compound & symmetry & system & functional & remark & result & experiment \\
\hline
K4LiFeSi2O8 & Pca21 & - & r2SCAN meta-GGA & - & volume 14.2 Å³/atom & - \\
Ca1 O3(101) slab & P-42$_1$m, no. 113 & - & r2SCAN+rVV10 & - & surface energy 0.89 J/m2 & - \\
β-MnS & - & - & HSE06 hybrid DFT & - & energy of formation -1.21 eV/atom & formation enthalpy = -47.6 kcal/mol (β, sphalerite, 298 K) \\
La3 N1 Si1(100) slab & Pm-3m, no. 221 & - & r2SCAN meta-GGA & - & surface energy 0.76 J/m2 & - \\
As17 H9 S19 & P1, no. 1 & - & HSE06 hybrid DFT & - & calculated least direct gap 2.76 eV & - \\
Li1 S2 Y1 & C2/m, no. 12 & - & r2SCAN+rVV10 & - & energy of formation -2.09 eV/atom & - \\
Ag2 Hg1 S4 Si1 & I-4, no. 82 & - & r2SCAN+rVV10 & - & density 5.38 g/cm³; energy above competing phases -2 meV/atom; cohesive energy 3.42 eV/atom & - \\
ZrBi & P63/mmc & - & r2SCAN+rVV10 & - & volume 27.0 Å³/atom & ZrBi (Cmcm): volume = 24.80 Å³/atom (293 K, diffraction) \\
Hg1 S2 Sr1 & Pnma, no. 62 & - & the study of doping limits (r2SCAN, against HSE06's band edges) & - & p-type doping limit above the valence-band top 0.35 eV; n-type doping limit below the conduction-band bottom 0.77 eV; lower doping limit 0.35 eV & - \\
Ca9 Li3 Mg34 Nd3 Zn9 & R3m, no. 160 & - & r2SCAN meta-GGA & 4f moments left out; the magnetic order is undecided & largest atomic moment 0.11 μB; magnetisation 0.01 T; size of the spin polarisation at Fermi level 0.00 % & - \\
Ga3 O6 Tl1 & Pna2$_1$, no. 33 & - & r2SCAN meta-GGA & - & calculated band gap 1.69 eV & - \\
As2 Se6 Zn3(211) slab & I-43m, no. 217 & - & r2SCAN+rVV10 & may be polar & surface energy 0.63 J/m2 & - \\
Cu2 O3 Si1 & P-42m, no. 111 & - & DD-r2SCANH with spin-orbit coupling & - & excess of the least direct gap over the band gap by DD-r2SCANH 0.00 eV & - \\
C12 Ca3 N8 Sr1 Zr16(01-15) slab & R-3m, no. 166 & - & r2SCAN meta-GGA & on the Ca2Zr8C6N3 side of (01−15), nearest to Ca and N & barrier to splitting adsorbed NH3 in r2SCAN 0.44 eV; transition-state energy for splitting NH3 in r2SCAN -0.34 eV; energy of NH3's fragments side by side in r2SCAN -1.12 eV & - \\
Ge1 Hf1 O6 Sr2 & Fm-3m, no. 225 & - & r2SCAN, harmonic & - & lowest optical phonon at Γ (negative if imaginary) by r2SCAN -80 cm⁻¹; highest phonon at Γ without the LO shift by r2SCAN 850 cm⁻¹; lowest phonon among the waves that double the cell (negative if imaginary) by r2SCAN -15 cm⁻¹; most imaginary phonon (negative, or 0 if there is none) by r2SCAN -80 cm⁻¹; top of the phonon spectrum by r2SCAN 850 cm⁻¹; frequency of the octahedra's tilt (negative if imaginary) by r2SCAN -80 cm⁻¹ & - \\
ordered Sc$_{0.25}$Ga$_{0.75}$N & Cmcm, no. 63 & carriers: holes & HSE06 with spin-orbit coupling where it matters, averaged at 300 K, over all directions & - & mean hole mass in HSE06 1.48 mₑ & - \\
N7 O14 Ti15 & P-3, no. 147 & - & r2SCAN meta-GGA & - & volume 10.6 Å³/atom & - \\
Mo1 N18 O6 Zr15 & R3, no. 146 & - & r2SCAN meta-GGA & - & calculated band gap 1.65 eV & - \\
Bi3 Lu1 O6 & P1, no. 1 & - & r2SCAN+U & - & bulk modulus 54 GPa & - \\
kyanite-type Al$_2$GeO$_5$ & - & - & HSE06 hybrid DFT & - & calculated least direct gap 6.06 eV; calculated band gap with spin-orbit coupling 5.99 eV & - \\
Li21Pd16H21 & Pmmm & - & r2SCAN meta-GGA & - & volume 10.7 Å³/atom & - \\
X1-La$_2$SiO$_5$(10-1) slab & - & - & r2SCAN meta-GGA & - & ionization energy 6.00 eV & - \\
Re2 Si3(103) slab & I4/mmm, no. 139 & - & r2SCAN meta-GGA & - & work function 4.91 eV & - \\
Hf2ZrN4 & I-42d & (001) surface & r2SCAN meta-GGA & may be polar & surface energy 2.11 J/m2 & - \\
Ni2 Sn1 Zn3 & Fd-3m, no. 227 & - & r2SCAN+rVV10 & - & net moment 0.00 μB/atom & - \\
Cu5 In1 Se8 Si2 & P1, no. 1 & - & r2SCANh & - & calculated band gap 1.04 eV & - \\
Al1 Cu1 Hg1 Te3 & C222, no. 21 & - & r2SCAN+rVV10 & - & calculated band gap 0.70 eV & - \\
Pt3 W1 & Pmmn, no. 59 & - & r2SCAN meta-GGA & - & net moment 0.00 μB/atom & - \\
Cu1 Mg4 O5(100) slab & C2/m, no. 12 & - & r2SCAN+U & - & ionization energy 5.50 eV & - \\
Ca1 Ga1 Mn2 Si1 Te6 & P31c, no. 159 & - & r2SCAN meta-GGA & - & largest atomic moment 4.41 μB; magnetisation 0.33 T; size of the spin polarisation at Fermi level 98 %; lead of parallel spins over the best other order 39.4 meV per magnetic atom & - \\
Ag1 Mn1 O16 Sn6 & Pmmm, no. 47 & - & r2SCAN meta-GGA & the magnetic order is undecided & net moment 0.13 μB/atom & - \\
Mn1 Sb1 Ta1 & F-43m, no. 216 & - & r2SCAN meta-GGA & - & bulk modulus 142 GPa & - \\